Simulation summary

| Crystal | Space group | Case | Method | Remark | Result | measured |
|---|---|---|---|---|---|---|
| rhombohedral CoHfO$_3$ (cobalt hafnium oxide) | R3c | - | DFT-PBE | - | calculated smallest direct gap 0.424 eV | - |
| hexagonal TaMoN$_2$ (tantalum molybdenum nitride) | P$\bar{6}$ | ε_[11$\bar{2}$0] = +3%, uniaxial | RPBE | - | density of states within about 0.4 eV of the Fermi level 0.450 states/eV per atom | - |
| tetragonal Sc-Ag compound ScAg$_2$ | I4/mmm | +1.5% uniaxial deformation along [110], cell otherwise fixed | DFT-PBE | - | lowest optical phonon at the zone centre (negative if imaginary) 109.7 cm⁻¹ | - |
| tetragonal Ba$_3$HfNb$_2$O$_9$ (barium hafnium niobium oxide) | P4/mmm | - | SevenNet-l3i5 (machine-learned potential) | - | bulk modulus 162 GPa | - |
| tetragonal NbZrN$_2$ (niobium zirconium nitride) | P4/mmm | - | rev-vdW-DF2 | doubtful: the k-mesh, or the interpolation on it, may be too coarse | density of states within about 0.2 eV of the Fermi level 0.456 states/eV per atom; mean Fermi velocity 8.070 10⁵ m/s | - |
| hexagonal MoB$_2$ (molybdenum boride) | P6$_3$/mmc | at p = 8 GPa | DFT-PBEsol | - | volume 8.8 Å³/atom | MoB2 (P6/mmm) at ambient pressure: volume 8.27 Å³/atom (diffraction) |
| orthorhombic IrPdSi$_2$ (iridium palladium silicide) | Pmm2 | lattice fixed to that of IrNiSi$_2$ | DFT-PBE | - | calculated band gap 0.00 eV | - |
| orthorhombic Ga$_2$B$_3$P$_5$ | Imm2 | - | RPBE | doubtful: it includes the strain energy of another functional's geometry | formation energy -0.18 eV/atom | - |